Ti₅Si [#65] by HISS → electronic density of states near the Fermi level (within about 0.4 eV) 0.602 states/eV per atom
ZrPd₆Si₄ [#187], platinum replacing palladium (11-fold site), site fraction 1/36 by HSE → electronic density of states near the Fermi level (within about 0.4 eV) 0.305 states/eV per atom
Sc5Se4S [I4/m], Cl substituting for Se, 1 in 12 by r²SCAN → electronic density of states near the Fermi level (within about 0.4 eV) 0.520 states/eV per atom
Au₁₂CuIn₃ [#38], neutral gold vacancy (site 5 of 7), simulation box of 32 atoms by TM → electronic density of states near the Fermi level (within about 0.4 eV) 0.327 states/eV per atom
La3RhAg2In3 [P31m] by HSE → electronic density of states near the Fermi level (within about 0.4 eV) 0.738 states/eV per atom
Au₃Cu₂Ge [#123], lead replacing germanium, site fraction 1/4 by r²SCAN → electronic density of states near the Fermi level (within about 0.4 eV) 0.302 states/eV per atom
Mo₃P [#121] by r²SCAN → electronic density of states near the Fermi level (within about 0.4 eV) 0.669 states/eV per atom
NiZnAs [F-43m], Mg substituting for Zn, 1 in 8 by r²SCAN → electronic density of states near the Fermi level (within about 0.4 eV) 0.433 states/eV per atom
RhCo₄ [#187], iron replacing cobalt (site 1 of 5), 4.17% Fe doping by r2SCAN-L → electronic density of states near the Fermi level (within about 0.4 eV) 0.999 states/eV per atom, spin polarisation in the vicinity of the Fermi level -45.45 %, total magnetic moment per cell 44.89 Bohr magnetons, highest spin magnetic moment among all atomic sites 2.650 Bohr magnetons
LaPdZn [#157], hafnium replacing lanthanum, site fraction 1/9 by BEEF-vdW → electronic density of states near the Fermi level (within about 0.4 eV) 0.708 states/eV per atom
Sc₂Cu₂Zn₃ [#12], cadmium replacing zinc (12-fold site), site fraction 1/12 by HSE → electronic density of states near the Fermi level (within about 0.4 eV) 0.445 states/eV per atom
D024 TiPt₃, gold replacing platinum (site 1 of 2), site fraction 1/24 by HSEsol → electronic density of states near the Fermi level (within about 0.4 eV) 0.268 states/eV per atom
Lu₄Se₃S [#221], neutral sulfur-on-selenium antisite, simulation box of 32 atoms by r²SCAN → electronic density of states near the Fermi level (within about 0.4 eV) 0.446 states/eV per atom
rock-salt GaTe, boron replacing tellurium, 12.5% B doping by PBEsol+SOC → electronic density of states near the Fermi level (within about 0.4 eV) 0.321 states/eV per atom
LaTiSi [P4/nmm] by SCAN+rVV10 → electronic density of states near the Fermi level (within about 0.4 eV) 1.115 states/eV per atom
Hf₂AlGe₄ [#115], zirconium replacing hafnium, site fraction 1/8 by GGA-PBEsol → electronic density of states near the Fermi level (within about 0.4 eV) 0.258 states/eV per atom
SnGeIn₄Se₈ [#160], neutral indium vacancy (4-fold site), simulation box of 28 atoms by GGA-PBEsol → electronic density of states near the Fermi level (within about 0.4 eV) 0.173 states/eV per atom
Ba₂CaAu₃Sn₄ [#115], neutral oxygen interstitial defect, simulation box of 30 atoms by SG4 → electronic density of states near the Fermi level (within about 0.4 eV) 0.461 states/eV per atom
Al4Nb3C6 [R-3m], neutral Al-on-Nb antisite (site 1 of 2), 52-atom cell by r2SCAN+SOC → electronic density of states near the Fermi level (within about 0.4 eV) 0.218 states/eV per atom
alpha-Ta₂C [#164], tin replacing tantalum, site fraction 1/18 by GGA-PBEsol → electronic density of states near the Fermi level (within about 0.4 eV) 0.291 states/eV per atom
V₃Ru [#225], neutral vanadium vacancy (next to 8 V), simulation box of 32 atoms by GGA-PBEsol → electronic density of states near the Fermi level (within about 0.4 eV) 0.760 states/eV per atom
ScFe₄Al₈ [#139] by r²SCAN → electronic density of states near the Fermi level (within about 0.4 eV) 0.458 states/eV per atom, spin polarisation in the vicinity of the Fermi level -33.91 %, highest spin magnetic moment among all atomic sites 1.842 Bohr magnetons [observed: ordered moment = 1.23 μB (single crystal, for Fe, 8 K, single-crystal neutron diffraction)]
Co₁₆Ni₂P₉ [#8], dopant pair: middle by GGA-PBEsol → electronic density of states near the Fermi level (within about 0.4 eV) 0.946 states/eV per atom, spin polarisation in the vicinity of the Fermi level -43.27 %, total magnetic moment per cell 7.151 Bohr magnetons, highest spin magnetic moment among all atomic sites 0.923 Bohr magnetons, E(pair) − E(isolated defects) 0.005 eV
Nb₂MnPd [#123], cobalt replacing palladium, site fraction 1/8 by r²SCAN → electronic density of states near the Fermi level (within about 0.4 eV) 0.733 states/eV per atom
LuPd₂Si [#62] by r²SCAN → electronic density of states near the Fermi level (within about 0.4 eV) 0.357 states/eV per atom
BiSb2GaTe6 [P1], Se substituting for Te (site 2 of 6), 1 in 18 by rVV10 (remark: doubtful: the cells may differ in a second way, such as a distortion that only some of them made, so their differences needn't come from the stated change) → electronic density of states near the Fermi level (within about 0.4 eV) 0.152 states/eV per atom
Ba₂Mg₂Ga [#2] by HISS → electronic density of states near the Fermi level (within about 0.4 eV) 0.526 states/eV per atom
BaZn₂GeSi [#107] by TM → electronic density of states near the Fermi level (within about 0.4 eV) 0.192 states/eV per atom
SnGe₅C₂ [#8], aluminum replacing carbon (next to 2 Ge and 2 Sn), site fraction 1/8 by HSE → electronic density of states near the Fermi level (within about 0.4 eV) 0.126 states/eV per atom
RhIrAl₄ [#123], ruthenium replacing rhodium, site fraction 1/4 by r²SCAN → electronic density of states near the Fermi level (within about 0.4 eV) 0.296 states/eV per atom
TiIrSi [Pnma], Li substituting for Ti, 1 in 8 by r²SCAN → electronic density of states near the Fermi level (within about 0.4 eV) 0.558 states/eV per atom
PdAu₂In [#119], neutral palladium-on-indium antisite, simulation box of 32 atoms by GGA-PBEsol → electronic density of states near the Fermi level (within about 0.4 eV) 0.349 states/eV per atom